Compound  Symmetry  System  Functional  Remark  Result  measured
S2 Se2 Sn1 Ta1  Pm  -  r2SCAN+D3(BJ)  -  near-Fermi-level density of states (DOS, window half-width ≈ 0.4 eV) 0.309 states/eV per atom  -
Hg1 N2 Ti1  P3m1  -  LDA  doubtful: it includes the strain energy of another functional's geometry  ΔEf -0.46 eV per atom  -
(110) rock-salt lutetium monosulfide surface  Fm-3m  11.3 Å thin film  GGA-PBEsol  -  work function Φ 3.10 eV  -
(100) Al1 Au1 surface  P2_1/m  12.8 Å thin film  MACE-MPA-0 (machine-learned potential)  doubtful  E_surf 1.00 J/m2  -
3R-tungsten(IV) sulfide  R3m  sheet, layer count 3  HSE06@PBE  -  calculated energy band gap 1.63 eV  WS2 (R3m): optical gap 2.02 eV (film, 1 layer, photoluminescence band centre)
N4 Ti1 Zr3  Pmmm  V(Ti)^{0} center, 32-atom simulation cell, with respect to the elemental phases  LDA  doubtful: it includes the strain energy of another functional's geometry  E_f 3.74 eV  -
HfVNiSi2  I-4m2  (100) surface, 5.6 Å film  GGA-PBEsol  -  near-Fermi-level density of states (DOS, window half-width ≈ 0.2 eV) 1.028 states/eV per atom  -
(101) Ge2 La1 Mn2 surface  I4/mmm  3.8 Å thin film  GGA-PBEsol  -  work function Φ 4.41 eV  -
GeSi5N8  Pm  neutral N vacancy (site 2 of 8), 28-atom cell, from the pure elements  GGA-PBE  doubtful  E_f 4.18 eV  -
(100) Co1 Cu1 surface  C2/m  16.2 Å thin film  PET-OMat-S (machine-learned potential)  -  E_surf 1.72 J/m2  -
NiAl  Cmmm  under +1.6% of biaxial strain in the (110) plane  GGA-PBEsol  -  near-Fermi-level density of states (DOS, window half-width ≈ 0.4 eV) 0.433 states/eV per atom  -
SbGaSe2Te  R3m  sheet, 2 layers  GGA-PBE  doubtful  work function Φ 4.16 eV  -
W3Mo5N8  P-6m2  -  LAK  -  near-Fermi-level density of states (DOS, window half-width ≈ 0.4 eV) 0.351 states/eV per atom  -
Ba2 Bi1 Cl2 O4 Sb1  Amm2  V(O)^{0} center, 30-atom simulation cell, with respect to the elemental phases  SevenNet-0 (machine-learned potential)  -  E_f 4.13 eV  -
wurtzite MgTe  P63mc  under -0.5% of biaxial strain in the (0001) plane  GGA-PBE  -  length of lattice vector a 4.585 Å; lattice parameter c 7.530 Å  unstrained MgTe (wurtzite, P63mc): a = 4.54, c = 7.39 Å (298 K)
antifluorite dipotassium hexachlororhenate  Fm-3m  -  AM05  not the ground state; doubtful: it includes the strain energy of another functional's geometry  ΔEf -1.20 eV per atom  formation enthalpy -1312 kJ/mol (cubic, 298 K)